{"compound": "Sc2Cl2I3Br", "space_group": "P1", "method": "HSE06+D3(BJ)", "lowest optical-branch frequency at the BZ center (negative for an imaginary mode) [cm-1]": 47.40}
{"compound": "Rb2K2BeP2", "space_group": "R3m", "method": "GGA-PBEsol", "remark": "doubtful", "static relative permittivity": 8.7}
{"compound": "LiCu3TiTe4", "space_group": "P-43m", "method": "WC", "lowest optical-branch frequency at the BZ center (negative for an imaginary mode) [cm-1]": 56.26}
{"compound": "WFe2Ni", "space_group": "P4/mmm", "system": "at 5 GPa", "method": "EAM (force field)", "remark": "doubtful: it relaxed to a cell whose proportions differ from the given one's by over 8%", "average volume per atom [Å³ per atom]": 11.7}
{"compound": "BaAgGa", "space_group": "P4/nmm", "method": "HSE06 hybrid DFT", "average volume per atom [Å³ per atom]": 29.8}
{"compound": "KRhF6", "space_group": "R-3", "method": "PET-OMat-S (machine-learned potential)", "remark": "doubtful; without LO-TO splitting", "highest optical phonon frequency at Γ [cm-1]": 611}
{"compound": "Ge2C", "space_group": "I-4m2", "method": "DFT-LDA", "average volume per atom [Å³ per atom]": 14.9}
{"compound": "Sc4Al3GaO12", "space_group": "P-1", "method": "r2SCAN meta-GGA", "remark": "without LO-TO splitting", "highest optical phonon frequency at Γ [cm-1]": 721}
{"compound": "BeZn3SeTe3", "space_group": "Amm2", "method": "GGA-PBEsol", "conduction-band effective mass [m_e]": 0.12}
{"compound": "Sc2InAlN4", "space_group": "C2/m", "system": "-1.6% uniaxial strain along [100]", "method": "r2SCAN meta-GGA", "energy relative to the unstrained structure [meV per atom]": 3.553, "uniaxial tensile stress (negative in compression) [GPa]": -6.206}
{"compound": "Cu2ZnSiS4", "space_group": "Pc", "system": "-2% uniaxial strain along [100]", "method": "GGA-PBEsol", "energy relative to the unstrained structure [meV per atom]": 3.374, "uniaxial tensile stress (negative in compression) [GPa]": -3.071}
{"compound": "RbCrS2", "space_group": "R3m", "system": "-2% biaxial strain in the (10-10) plane", "method": "SevenNet-l3i5 (machine-learned potential)", "average volume per atom [Å³ per atom]": 21.3}
{"compound": "Zr2TaAuN", "space_group": "P4/mmm", "method": "GGA-PBEsol", "near-Fermi-level density of states (DOS, window half-width ≈ 0.2 eV) [states/eV per atom]": 0.553, "G_Hill [GPa]": 80.70, "Young's modulus (Voigt–Reuss–Hill average) [GPa]": 212.7, "single-crystal elastic constant C11 [GPa]": 327.0, "single-crystal elastic constant C12 [GPa]": 95.37, "single-crystal elastic constant C13 [GPa]": 121.0}
{"compound": "TiSn2", "space_group": "Fddd", "method": "optPBE-vdW", "near-Fermi-level density of states (DOS, window half-width ≈ 0.2 eV) [states/eV per atom]": 0.484}
{"compound": "Au3SeF2", "space_group": "Immm", "method": "r2SCAN meta-GGA", "remark": "doubtful: two programs disagree under PBEsol", "mean nearest-neighbor separation [Å]": 2.320}
{"compound": "Hf2Au2CuZnAl2", "space_group": "P-4m2", "method": "GGA-PBEsol", "bulk elastic modulus [GPa]": 144}
{"compound": "TlInS", "space_group": "Cmcm", "system": "-2.4% biaxial strain in the (001) plane", "method": "r2SCAN meta-GGA", "remark": "without LO-TO splitting", "highest optical phonon frequency at Γ [cm-1]": 224}
{"compound": "KTaO3", "space_group": "R-3", "method": "r2SCAN meta-GGA", "calculated minimum direct band gap [eV]": 5.128, "experimental value": "KTaO3 (Pm-3m): smallest direct gap 4.15 eV (295 K, spectroscopic ellipsometry)"}
{"compound": "Cu2InGaSe3S", "space_group": "Cm", "method": "r2SCAN meta-GGA", "calculated band-gap energy [eV]": 0.24}
{"compound": "LiO", "space_group": "P4_2/mnm", "system": "at 12 GPa", "method": "DFT-LDA", "lowest optical-branch frequency at the BZ center (negative for an imaginary mode) [cm-1]": -133.2, "mean clamped-ion dielectric constant": 2.870, "long-wavelength index of refraction (isotropic average)": 1.694, "birefringence (ne − no)": -0.188}
{"compound": "Mg2TiSn", "space_group": "P4/mmm", "method": "vdW-DF3-opt2", "average volume per atom [Å³ per atom]": 19.6}
{"compound": "Ba3Sc2S6", "space_group": "I4/mmm", "method": "GGA-PBEsol", "formation energy per atom [eV atom⁻¹]": -2.10}
{"compound": "Pb2Sn2Se2STe", "space_group": "Cm", "system": "+1% biaxial strain in the (001) plane", "method": "r2SCAN meta-GGA", "remark": "doubtful: the cells may differ in a second way, such as a distortion that only some of them made, so their differences needn't come from the stated change; without LO-TO splitting", "highest optical phonon frequency at Γ [cm-1]": 170}
{"compound": "IrPt3Si8", "space_group": "Pm-3m", "method": "r2SCAN meta-GGA", "crystallographic density Dx [g/cm3]": 8.823, "mean nearest-neighbor separation [Å]": 2.465, "unit-cell parameter a [Å]": 5.735, "⟨d⟩ from the Ir site to its 8 NNs [Å]": 2.456}